With PBE+U, we obtain for Sr5Fe2IrO10 (I4/mmm) a net magnetic moment μ of 0.1 Bohr magnetons per atom. Calculations on orthorhombic Co₃Ni₃Cu₂ (Pmm2, No. 25) ((100) plane strained biaxially by +2%) with WC yield a net magnetic moment μ of 0.8 Bohr magnetons per atom. Calculations on Rb3Ni2F7 (I4/mmm) with PBE+U yield a net magnetic moment μ of 0.0 Bohr magnetons per atom. With DFT-LDA, we obtain for tetragonal Pb₂TiMnO₆ (P4/mmm, No. 123) ([110] axis strained uniaxially by -1.6%) a net magnetic moment μ of 0.3 Bohr magnetons per atom. Calculations on trigonal WVS₂Se₂ (P3m1, No. 156) with rev-vdW-DF2 yield a net magnetic moment μ of 0.1 Bohr magnetons per atom. Calculations on tetragonal SnNiPF (P4/mmm, No. 123) (external pressure of 12 GPa) with GGA-PBEsol yield a net magnetic moment μ of 0.2 Bohr magnetons per atom. With PW91, we obtain for monoclinic CrBiMoSb₃ (Pm, No. 6) a net magnetic moment μ of 0.8 Bohr magnetons per atom. Calculations on cubic Mo₆CoAg (Pm3̄, No. 200) ((001) plane strained biaxially by +0.8%) with GGA-PBEsol yield a net magnetic moment μ of 0.2 Bohr magnetons per atom. With DFT-LDA, we obtain for rhombohedral CoNiTi₂O₆ (R3, No. 146) ([0001] axis strained uniaxially by +3.6%) (remark: not the ground state) a net magnetic moment μ of 0.5 Bohr magnetons per atom. With WC, we obtain for orthorhombic TiVO₄ (Cmmm, No. 65) a net magnetic moment μ of 0.2 Bohr magnetons per atom. Calculations on Mn2CuSi2 (Pmma) with GGA-PBE yield a net magnetic moment μ of 0.0 Bohr magnetons per atom. Calculations on B2 NiMn (Pm3̄m, No. 221) ((001) plane strained biaxially by +2%) with GGA-PBE yield a net magnetic moment μ of 2.2 Bohr magnetons per atom. With GGA-PBE, we obtain for cubic Mo₃Mn₃C (Fd3̄m, No. 227) a net magnetic moment μ of 0.2 Bohr magnetons per atom. With GGA-PBE, we obtain for monoclinic NbWV₂O₈ (P2/m, No. 10) (under uniaxial strain of +1.5% in the [100] direction, other dimensions fixed) a net magnetic moment μ of 0.3 Bohr magnetons per atom. In experiments on unstrained Mn2CoGe (F-43m), the saturation moment per atom is 0.7475 μB (polycrystal, 5 K, SQUID). Calculations on inverse Heusler Mn₂CoGe (F4̄3m, No. 216) (under uniaxial strain of +1% in the [001] direction, other dimensions fixed) with DFT-LDA yield a net magnetic moment μ of 0.7 Bohr magnetons per atom. With GGA-PBEsol, we obtain for HMnO2 (Pnma) (started as Pmc21) (remark: not the ground state) a net magnetic moment μ of 1.0 Bohr magnetons per atom. With r²SCAN, we obtain for monoclinic MnZnSb₂O₇ (C2, No. 5) ([010] axis strained uniaxially by +1.6%) a net magnetic moment μ of 0.5 Bohr magnetons per atom. Measurements on Cu2MnSnS4 (I-42m) find a saturation moment per atom of 0.5875 μB (in a saturating field, 1.4 K, vibrating-sample magnetometry). With DFT-LDA, we obtain for stannite copper manganese tin sulfide (I4̄2m, No. 121) a net magnetic moment μ of 0.6 Bohr magnetons per atom. With GGA-PBE, we obtain for tetragonal HfNiSi₂ (P4/mmm, No. 123) (lattice fixed to that of TiNiSi₂) a net magnetic moment μ of 0.0 Bohr magnetons per atom. In the lab, NiFe (alloy, Fm-3m) shows a saturation moment per atom of 1.64 μB (magnetic induction). Calculations on L10 NiFe (P4/mmm, No. 123) with revPBE yield a net magnetic moment μ of 1.6 Bohr magnetons per atom. Calculations on tetragonal chromium(III) tantalate (I4₁md, No. 109) ((110) biaxial strain, ε_∥ = +2.4%, ε_⊥ = 0) with GGA-PBEsol yield a net magnetic moment μ of 0.5 Bohr magnetons per atom. Calculations on α-cobaltous sulfate (collinear AFM, moments changing sign from one (001) plane to the next) with r²SCAN yield a net magnetic moment μ of 0.0 Bohr magnetons per atom. With HSE, we obtain for cubic Cs₂NaNiF₆ (Fm3̄m, No. 225) a net magnetic moment μ of 0.1 Bohr magnetons per atom. With DFT-LDA, we obtain for a sheet of VS2 (on the lattice of VSe2) a net magnetic moment μ of 0.0 Bohr magnetons per atom. With GGA-PBEsol, we obtain for FeNbO4 (Cmmm) (remark: not the ground state) a net magnetic moment μ of 0.8 Bohr magnetons per atom. With LAK, we obtain for orthorhombic La₃Fe₂AlO₉ (Cmmm, No. 65) a net magnetic moment μ of 0.7 Bohr magnetons per atom. Calculations on tetragonal La₂FeAlO₆ (I4/m, No. 87) with DFT-LDA yield a net magnetic moment μ of 0.5 Bohr magnetons per atom. Calculations on Ca2RuO4 (Cmce) with HSEsol yield a net magnetic moment μ of 0.3 Bohr magnetons per atom. With GGA-PBEsol, we obtain for ZrMnAu (C2/m) (-2% biaxial strain in the (010) plane) a net magnetic moment μ of 1.0 Bohr magnetons per atom. With r²SCAN, we obtain for monoclinic LiCoMn₂O₆ (C2/m, No. 12) a net magnetic moment μ of 0.0 Bohr magnetons per atom. Calculations on CrVAs2 (P-3m1) with GGA-PBEsol yield a net magnetic moment μ of 0.8 Bohr magnetons per atom. Calculations on orthorhombic Pd₅CoSn₂ (Pmm2, No. 25) (external pressure of 2.5 GPa) with DFT-LDA yield a net magnetic moment μ of 0.2 Bohr magnetons per atom.